Calculated properties

TPSS predicts that the Ru-Pt compound RuPt (R-3m, No. 166) (-0.5% (0001) biaxial strain) has a volume per atom of 14 Å³ per atom.
r2SCAN+D3(BJ) gives Hg2SSe (P-4m2) a volume per atom of 27 Å³ per atom.
PET-OMat-S (machine-learned potential) gives molybdenum indium selenide (Mo₄InSe₈) (F-43m, No. 216) (uniaxial [110] strain of -1.5%) a volume per atom of 22 Å³ per atom.
r2SCAN+D3(BJ) predicts that ordered Ga₂S₁.₅Te₁.₅ (C2/m, No. 12) (external pressure of 3 GPa) has a volume per atom of 22 Å³ per atom.
PBEsol+D3 gives rutile MgF2 (P42/mnm) a volume per atom of 11 Å³ per atom. When MgF2 (P42/mnm) is measured, the volume is 10.73 Å³/atom (diffraction).
GFN1-xTB (tight binding) predicts that SiSn (F-43m) has a volume per atom of 27 Å³ per atom.
PET-OMat-S (machine-learned potential) predicts that ordered GaP₀.₅As₀.₅ (P3m1, No. 156) (-2% (10-10) biaxial strain) has a volume per atom of 22 Å³ per atom.
PW91 predicts that rhombohedral BaTiO₃ (R3m, No. 160) has a volume per atom of 13 Å³ per atom. Experimentally, it has a volume of 12.84 Å³/atom (diffraction).
PBEsol predicts that ordered Ga₀.₇₅Al₀.₂₅P (R3m, No. 160) has a volume per atom of 20 Å³ per atom.
PET-MAD-S 1.6 (machine-learned potential) gives moissanite-6H (SiC) (initial space group P63mc) a volume per atom of 10 Å³ per atom. In the lab, it shows a volume of 10.36 Å³/atom (6-layer polytype, diffraction).
PBE+D4 gives ordered AlP₀.₂₅As₀.₅Sb₀.₂₅ (Pmm2, No. 25) (uniaxial [100] strain of +2.4%) a volume per atom of 24 Å³ per atom.
LDA gives GeAl (Cmmm) a volume per atom of 17 Å³ per atom.
PBEsol gives VOF (P2₁/c, No. 14) (uniaxial [001] strain of +1%) a volume per atom of 10 Å³ per atom.
GFN1-xTB (tight binding) predicts that AlB₃N₄ (Imm2, No. 44) (external pressure of 2 GPa) has a volume per atom of 10 Å³ per atom.
MACE-MPA-0 (machine-learned potential) predicts that ordered Ge₀.₅Si₀.₅O₂ (P1, No. 1) (P1 atomic arrangement with 50% mixed pairs) has a volume per atom of 16 Å³ per atom.
LDA predicts that TiSn2S2Se4 (P3m1) (-2% uniaxial strain along [11-20]) has a volume per atom of 22 Å³ per atom.
GFN1-xTB (tight binding) predicts that zinc-blende BP (F-43m) (-0.5% uniaxial strain along [111]) has a volume per atom of 12 Å³ per atom. As measured, unstrained BP (F-43m) has a volume of 11.68 Å³/atom (diffraction).
PBEsol+D3(BJ) gives β-InSe a volume per atom of 28 Å³ per atom.
PET-OMat-S (machine-learned potential) gives yttrium aluminum oxide (YAlO₃) (R-3c, No. 167) (uniaxial [0001] strain of -3.6%) a volume per atom of 10 Å³ per atom. Measurements on unstrained YAlO3 (P63/mmc) find a volume of 12.34 Å³/atom (diffraction).
MACE-MPA-0 (machine-learned potential) gives potassium bismuth titanium oxide (KBiTi₂O₆) (I-42m, No. 121) a volume per atom of 12 Å³ per atom.
PBEsol gives Sb₂O₅ (P2₁/c, No. 14) (external pressure of 2.5 GPa) a volume per atom of 11 Å³ per atom. In experiments on Sb2O5 (C2/c) at ambient pressure, the volume is 11.37 Å³/atom (diffraction).
GFN1-xTB (tight binding) gives ordered Sn₀.₁₂₅Si₀.₈₇₅ (Pmm2, No. 25) a volume per atom of 23 Å³ per atom.
optB88-vdW predicts that ordered W₀.₅Mo₀.₅Se₂ (Pmma, No. 51) has a volume per atom of 22 Å³ per atom.
MACE-MPA-0 (machine-learned potential) gives ordered Sn₁.₅Ge₀.₅C (Imm2, No. 44) a volume per atom of 20 Å³ per atom.